First-principles data

Experimentally, CdSe (wurtzite, P63mc) at ambient pressure has a bulk modulus of 53 GPa. DFT-PBEsol gives hexagonal cadmium selenide (at p = 1 GPa) a bulk elastic modulus of 57 GPa.